Formula  Space group  Theory  Formation energy [eV atom⁻¹]  experiment
LiN3  C2/m  PBE0  -0.04  formation enthalpy = 10.8 kJ/mol (298 K)
luberoite (Pt5Se4)  -  PET-OMat (a learned potential that was trained on PBE), at its own relaxed structure and not DFT's  -0.31  formation enthalpy = -58 kcal/mol, or -0.279 eV/atom (298 K)
CsLaP4O12  P2_1  SCAN  -2.71  -
auricupride (Cu3Au)  -  B3LYP  -0.06  formation enthalpy = -29 kJ/mol (320 K)
Na2ZnGe2Se6  I4/mcm  optB86b-vdW  -0.61  -
D03-ordered triiron aluminide  -  HSE06+D3  -0.12  formation enthalpy = -78 kJ/mol (assessed experimental data)
K2Sn2S5  C2/c  r²SCAN  -0.92  -
gamma-copper monobromide  F-43m  B3LYP  -0.56  formation enthalpy = -25 kcal/mol, or -0.542 eV/atom (298 K)